Calculated properties

compound  symmetry  system  functional  remark  result  observed
Ga2AlP2As  I-4m2  -  PBEsol  -  unit-cell parameter a 3.911 angstrom; c-axis lattice parameter 16.52 angstrom; crystallographic density D_x 3.986 g cm⁻³; average nearest-neighbor distance ⟨d_NN⟩ 2.382 angstrom  -
cuprite Cu₂O  -  external pressure of 5 GPa  PBEsol  -  unit-cell parameter a 4.182 angstrom; crystallographic density D_x 6.495 g cm⁻³; average nearest-neighbor distance ⟨d_NN⟩ 1.811 angstrom; shortest O nearest-neighbour distance 1.811 angstrom; longest O bond length in the first coordination shell 1.811 angstrom; relative volume change -3.462 %  Cu2O (Pn-3m) at ambient pressure: density = 6.1 g/cm³; Cu2O (cubic, Pn-3m) at ambient pressure: a = 4.26 Å
MgZnO₂  P6̄m2, No. 187  biaxial ε_∥ = -1%, (0001) plane  PBEsol  -  unit-cell parameter a 3.440 angstrom; c-axis lattice parameter 4.321 angstrom; crystallographic density D_x 4.562 g cm⁻³; average nearest-neighbor distance ⟨d_NN⟩ 1.986 angstrom; shortest O nearest-neighbour distance 1.986 angstrom; longest O bond length in the first coordination shell 2.161 angstrom  -
half-Heusler LiZnP  -  -  PBEsol  -  unit-cell parameter a 5.686 angstrom; crystallographic density D_x 3.731 g cm⁻³; average nearest-neighbor distance ⟨d_NN⟩ 2.462 angstrom  a = 5.78 Å (antifluorite type)
hexagonal TaB₂  -  -  PBEsol  -  unit-cell parameter a 3.085 angstrom; c-axis lattice parameter 3.286 angstrom; crystallographic density D_x 12.42 g cm⁻³; average nearest-neighbor distance ⟨d_NN⟩ 1.995 angstrom  a = 3.078, c = 3.265 Å (AlB2 type), density = 12.58 g/cm³
ScInAlN₃  P3m1, No. 156  -  PBEsol  -  unit-cell parameter a 3.120 angstrom; c-axis lattice parameter 7.607 angstrom; crystallographic density D_x 5.923 g cm⁻³; average nearest-neighbor distance ⟨d_NN⟩ 2.169 angstrom  -
smithsonite (ZnCO3)  R-3c  at 5 GPa  PBEsol  -  unit-cell parameter a 4.624 angstrom; c-axis lattice parameter 14.57 angstrom; crystallographic density D_x 4.630 g cm⁻³; average nearest-neighbor distance ⟨d_NN⟩ 1.445 angstrom; shortest Zn nearest-neighbour distance 2.075 angstrom; longest Zn bond length in the first coordination shell 2.075 angstrom  ZnCO3 (smithsonite, R-3c) at ambient pressure: a = 4.653 Å, density = 4.45 g/cm³ (average specific gravity of natural samples)
NaSbF₆  Fm3̄m, No. 225  uniaxial strain ∥ [111]: -1.5%  r²SCAN  doubtful  unit-cell parameter a 8.271 angstrom; shortest Na nearest-neighbour distance 2.244 angstrom; longest Na bond length in the first coordination shell 2.244 angstrom; average transverse strain 0.677 %  unstrained NaSbF6 (Fm-3m): a = 8.203 Å
TiTaCN  P4/mmm, No. 123  -  PBEsol  -  unit-cell parameter a 3.063 angstrom; c-axis lattice parameter 4.334 angstrom; crystallographic density D_x 10.40 g cm⁻³; average nearest-neighbor distance ⟨d_NN⟩ 2.166 angstrom  -
C  R3̄m, No. 166  biaxial ε_∥ = -4.5%, (0001) plane  rev-vdW-DF2  -  unit-cell parameter a 2.354 angstrom; c-axis lattice parameter 19.99 angstrom; crystallographic density D_x 2.495 g cm⁻³; average nearest-neighbor distance ⟨d_NN⟩ 1.359 angstrom; shortest C nearest-neighbour distance 1.359 angstrom; longest C bond length in the first coordination shell 1.359 angstrom  unstrained C (hexagonal diamond, P63/mmc): density = 3.51 g/cm³ (theoretical density)
Al2Cu  Immm  -  r²SCAN  -  unit-cell parameter a 2.765 angstrom; b 3.746 angstrom; c-axis lattice parameter 8.238 angstrom; crystallographic density D_x 4.574 g cm⁻³; average nearest-neighbor distance ⟨d_NN⟩ 2.672 angstrom  Al2Cu (θ, I4/mcm): density = 4.36 g/cm³
InGaN2  P3m1  +2.4% biaxial strain in the (0001) plane  PBEsol  -  unit-cell parameter a 3.431 angstrom; c-axis lattice parameter 5.412 angstrom; crystallographic density D_x 6.396 g cm⁻³; average nearest-neighbor distance ⟨d_NN⟩ 2.010 angstrom; shortest N nearest-neighbour distance 1.932 angstrom; longest N bond length in the first coordination shell 2.175 angstrom  -
wurtzite GaN  -  biaxial ε_∥ = +1.6%, (112̄0) plane  PBEsol  -  unit-cell parameter a 3.213 angstrom; c-axis lattice parameter 5.269 angstrom; crystallographic density D_x 5.979 g cm⁻³; average nearest-neighbor distance ⟨d_NN⟩ 1.955 angstrom; shortest N nearest-neighbour distance 1.955 angstrom; longest N bond length in the first coordination shell 1.974 angstrom  unstrained GaN (P63mc): density = 6.1 g/cm³ (298 K); unstrained GaN (hexagonal, P63mc): a = 3.19, c = 5.18 Å
ZrSiC₂  R3m, No. 160  uniaxial strain ∥ [0001]: +0.75%  PBEsol  -  unit-cell parameter a 3.279 angstrom; c-axis lattice parameter 17.01 angstrom; crystallographic density D_x 4.508 g cm⁻³; average nearest-neighbor distance ⟨d_NN⟩ 1.975 angstrom; shortest C nearest-neighbour distance 1.905 angstrom; longest C bond length in the first coordination shell 2.113 angstrom  -
antifluorite K₂Se  -  -  PBEsol  -  unit-cell parameter a 7.619 angstrom; crystallographic density D_x 2.360 g cm⁻³; average nearest-neighbor distance ⟨d_NN⟩ 3.299 angstrom; mean bond length at the Se site for 8-fold coordination 3.299 angstrom  a = 7.692 Å (antifluorite), density = 2.29 g/cm³
α-quartz SiO2  P3121  -  PBEsol  -  unit-cell parameter a 4.958 angstrom; c-axis lattice parameter 5.453 angstrom; crystallographic density D_x 2.578 g cm⁻³; average nearest-neighbor distance ⟨d_NN⟩ 1.621 angstrom; minimum Si–neighbor distance d_min 1.621 angstrom  a = 4.91, c = 5.371 Å (α-quartz, polycrystal, natural mineral in ore, XRD Rietveld refinement), density = 2.6 g/cm³ (α-quartz, single crystal)